DFT results

With DFT (r2SCAN), we obtain for AuAlSe2 (gold aluminum selenide) (R-3m) a volume of 23 Å³/atom.
With hybrid DFT (HSE06), we obtain for ZnTe (F-43m) a volume of 29 Å³/atom. Experimentally, it has a volume of 28.22 Å³/atom (diffraction).
Calculations on SnSi4 (I41/amd) with DFT (r2SCAN) yield a volume of 23 Å³/atom.
Calculations on HgP2 (mercury phosphide) (P6_3/mmc) (biaxial ε_∥ = +2%, (0001) plane) with r²SCAN+D3(BJ) yield a volume of 23 Å³/atom.
Calculations on Sr2CoVO6 (strontium cobalt vanadium oxide) (Fm-3m) with DFT-LDA yield a volume of 10 Å³/atom.
Calculations on CrRu3 (Pm-3m) (+1.6% uniaxial strain along [001]) with BEEF-vdW yield a volume of 14 Å³/atom.
With PET-MAD-S 1.6 (machine-learned potential), we obtain for TaSrNO2 (Pmc2_1) (+1% uniaxial strain parallel to [010]) a volume of 13 Å³/atom.
With rigid-ion Morse (force field), we obtain for AlLiSiGeO6 (P2) (biaxial ε_∥ = +0.5%, (010) plane) a volume of 14 Å³/atom.